Simulation summary

r²SCAN gives Sc₂SbSe (#160) a mean atomic volume of 23.3 A^3/atom.
PBEsol predicts that V₂YLaO₈ (#82) (-2% biaxial strain in the (100) plane) has a mean atomic volume of 12.2 A^3/atom.
r2SCAN+rVV10 predicts that Ag3Co3SeS5 (Cm) has a mean atomic volume of 17.4 A^3/atom.
TPSSh predicts that Ba2FeH6 (Fm-3m) has a mean atomic volume of 13.1 A^3/atom.
PBEsol predicts that TiCuAl4 (Amm2) has a mean atomic volume of 14.8 A^3/atom.
Experiment gives BN (F-43m) a volume of 5.91 Å³/atom (diffraction). PBEsol predicts that wurtzite BN has a mean atomic volume of 5.9 A^3/atom.
PBEsol gives GaBiO₃ (#54) (+1.2% uniaxial strain along [001]) a mean atomic volume of 13.9 A^3/atom.
PET-MAD-S 1.6 (machine-learned potential) predicts that TiZnF₆ (#225) (+3% biaxial strain in the (001) plane) has a mean atomic volume of 15.3 A^3/atom.
r2SCAN+SOC gives ordered RbSi₀.₅Ge₀.₅H₃ (#6) a mean atomic volume of 18.6 A^3/atom.
HSE06 gives CrVMoTaC₂ (#99) (+2% uniaxial strain along [110]) a mean atomic volume of 11.4 A^3/atom.
r²SCAN gives CoNbTiSi₂ (#119) (at 5 GPa) a mean atomic volume of 14.8 A^3/atom.
r2SCAN-L gives GaPd₃Mg₂ (#164) a mean atomic volume of 15.4 A^3/atom.
MACE-MPA-0 (machine-learned potential) predicts that ErPt5 (P6/mmm) has a mean atomic volume of 18.3 A^3/atom.
PET-OMat-S (machine-learned potential) gives PbWO5 (Cm) a mean atomic volume of 15.7 A^3/atom.
r²SCAN gives Al₄N₂PAs (#25) a mean atomic volume of 15.2 A^3/atom.
optB88-vdW predicts that InAlPSb (Pmc21) has a mean atomic volume of 27.7 A^3/atom.
LDA predicts that RhLuH₆ (#166) has a mean atomic volume of 7.4 A^3/atom.
PET-OMat-S (machine-learned potential) gives Si₃Ge₂Sn (#119) (-1.2% uniaxial strain along [001]) a mean atomic volume of 23.6 A^3/atom.
GFN1-xTB (tight binding) predicts that Al6P2As3Sb (Pmm2) has a mean atomic volume of 22.0 A^3/atom.
r²SCAN predicts that Si₇C (#25) (-1.2% uniaxial strain along [010]) has a mean atomic volume of 17.1 A^3/atom.
PBEsol gives InAg₂BSe₄ (#82) a mean atomic volume of 22.8 A^3/atom.
In the lab, ZnS (F-43m) shows a volume of 19.09 Å³/atom (diffraction). LDA predicts that zinc-blende ZnS (F-43m) has a mean atomic volume of 18.5 A^3/atom.
Measurements on unstrained Li2O (Fm-3m) find a volume of 8.19 Å³/atom (diffraction). PBEsol gives antifluorite Li₂O (+2.4% biaxial strain in the (110) plane) a mean atomic volume of 8.3 A^3/atom.
In experiments on unstrained MnCo2Si (Fm-3m), the volume is 11.09 Å³/atom (diffraction). PBEsol gives Heusler MnCo2Si (Fm-3m) (+1.5% biaxial strain in the (110) plane) a mean atomic volume of 11.0 A^3/atom.
r²SCAN predicts that MgTi₃N₂ (#194) has a mean atomic volume of 12.9 A^3/atom.
PBEsol predicts that ordered CGe₀.₅Si₂.₅ (#25) has a mean atomic volume of 15.1 A^3/atom.
HSE03 predicts that Nb3Se (Pm-3n) has a mean atomic volume of 16.7 A^3/atom.
Experimentally, unstrained BeO (P42/mnm) has a volume of 6.97 Å³/atom (diffraction). r²SCAN predicts that BeO (#136) (+2.4% biaxial strain in the (001) plane) has a mean atomic volume of 7.4 A^3/atom.
HSE12s predicts that GaCu₄Sc (#216) has a mean atomic volume of 14.1 A^3/atom.
SevenNet-l3i5+D3(BJ) (machine-learned potential) gives ordered InSiTe₀.₅S₂.₅ (#8) a mean atomic volume of 23.0 A^3/atom.
CAM-B3LYP predicts that chalcopyrite CuBSe₂ has a mean atomic volume of 17.2 A^3/atom.
PBEsol gives PtRuO₄ (#65) (-1.2% biaxial strain in the (001) plane) a mean atomic volume of 10.4 A^3/atom.